First-principles data

1. KORb (P4/nmm): revPBE+D3(BJ) computed energy band gap 1.54 eV
2. MoS3SeW (P3m1), under biaxial strain of -1.2% in the (0001) plane: PBE+D3(BJ) computed energy band gap 0.76 eV
3. zinc tin phosphide (ZnSnP2) (Pmn21): HSE06@PBE computed energy band gap 1.27 eV [measured: ZnSnP2 (I-42d): band gap = 1.66 eV]
4. ZrMo2O8, sheet, +3.2% uniaxial strain in its plane, at right angles to a shortest lattice vector: PBEsol strain-induced change in total energy 4.207 meV per atom, uniaxial membrane stress (negative in compression) 1.785 N/m
5. AlAs8Ga7 (Cm), under biaxial strain of +1% in the (100) plane: GFN1-xTB (tight binding) strain-induced change in total energy 1.582 meV per atom, mean in-plane stress σ∥ (positive = tensile) 1.101 GPa
6. O4SnZn3 (P3m1): PBEsol average volume per atom 13.2 Å³ per atom
7. wurtzite beryllium telluride, under biaxial strain of -0.75% in the (0001) plane: PBE lattice strain perpendicular to the (0001) planes 0.237 %
8. CrN2Zr (P-6m2): PET-OMat-S (machine-learned potential) (remark: not the ground state) c44 96.87 GPa, Hill-averaged Poisson ratio 0.322
9. Co4GaGe3 (Pmc21), 6 GPa: PBE DOS within ~0.4 eV of EF 0.789 states/eV per atom
10. MoN3Nb2 (P-6m2), +3% strain along the [1-100] axis, no transverse cell relaxation: r2SCAN average nearest-neighbour interatomic distance 2.190 Å, minimum first-shell coordination distance d_min of Nb 2.211 Å, largest Nb–ligand distance in the first coordination shell 2.249 Å
11. Sb2SrV (I4/mmm): PET-OMat-S (machine-learned potential) (remark: not the ground state) formation energy per atom -0.42 eV per atom
12. boron nitride (BN) (P63/mmc), under biaxial strain of +0.5% in the (0001) plane: rVV10 computed direct band gap 3.574 eV [measured: BN (hexagonal (h-BN), P63/mmc): smallest direct gap = 6.4 eV (film, 300 K, photocurrent spectroscopy)]
13. EuHfS3 (Pnma): PBE+U formation energy per atom -2.10 eV per atom
14. nickel(II) tungstate (NiWO4) (P2/c), under biaxial strain of -3% in the (100) plane: PET-OMat-S (machine-learned potential) average volume per atom 10.9 Å³ per atom [measured: unstrained NiWO4 (P2/c): volume = 10.65 Å³/atom (diffraction)]
15. CN3Ti4 (C2/m), +1.6% strain applied along the [100] axis: PBEsol DOS within ~0.2 eV of EF 0.354 states/eV per atom, strain-induced change in total energy 3.433 meV per atom, σ_uniaxial (tensile > 0) 7.376 GPa
16. ZnTe (F-43m), +1.2% biaxial strain in the (001) plane: PBE computed direct band gap 0.963 eV [measured: unstrained ZnTe (zinc blende, F-43m): band gap = 2.25 eV]
17. CoAg (Pm-3m): EAM (force field) energy difference ΔE with respect to the Cmmm phase -13.44 meV per atom
18. AgLa (Pm-3m): PBEsol DOS within ~0.2 eV of EF 1.071 states/eV per atom, average band velocity magnitude at EF 4.672 10⁵ m/s, G_VRH 13.99 GPa, VRH-averaged elastic modulus E 38.85 GPa, c11 66.24 GPa, c12 53.82 GPa [measured: C11 = 60.3 GPa (270 K, elastic constant measurement), C12 = 43.2 GPa (270 K, elastic constant measurement)]
19. HfSe4Zr (R-3m): PBE formation energy per atom -1.04 eV per atom
20. magnesium metatitanate (MgTiO3) (R-3), at the lattice parameters of MgSnO3: PBEsol (remark: doubtful) hole effective mass (harmonic mean over directions) 2.101 m0
21. Cu2O (Pn-3m), +4.5% biaxial strain in the (001) plane: rigid-ion Morse (force field) strain-induced change in total energy -4.261 meV per atom, mean in-plane stress σ∥ (positive = tensile) -1.164 GPa
22. AlGa2N3 (Cm): MACE-MPA-0 (machine-learned potential) average volume per atom 11.4 Å³ per atom
23. CdPbSnTe3 (I4mm): PBEsol average volume per atom 30.6 Å³ per atom
24. scandium tantalate (ScTaO4) (P-1): PBEsol θD from the mean sound velocity 541.5 K
25. CuIn (P4/mmm): LDA (remark: doubtful: it includes the strain energy of another functional's geometry) formation energy per atom 0.17 eV per atom
26. Ga4InN5 (Imm2): LDA hole effective mass (harmonic mean over directions) 0.338 m0
27. B2S2Te (I41md): PBEsol average volume per atom 16.4 Å³ per atom
28. GeIrPdSi (Pm): r2SCAN DOS within ~0.2 eV of EF 0.171 states/eV per atom
29. GeNbSi3Ti (C2), +0.5% strain applied along the [100] axis: r2SCAN computed energy band gap 0.00 eV
30. W2MoO9 (Cmmm), -2.25% biaxial strain in the (001) plane: PET-MAD-S 1.6 (machine-learned potential) strain-induced change in total energy 22.79 meV per atom, mean in-plane stress σ∥ (positive = tensile) -11.31 GPa
31. Co2FeTe4 (C2/m): PET-OMat-S (machine-learned potential) (remark: without LO-TO splitting) highest Γ-point phonon frequency 219 cm⁻¹
32. Ti7NiSi8 (Pm), -2.25% biaxial strain in the (001) plane, other dimensions held: PBEsol average nearest-neighbour interatomic distance 2.411 Å, minimum first-shell coordination distance d_min of Ni 2.261 Å, largest Ni–ligand distance in the first coordination shell 2.444 Å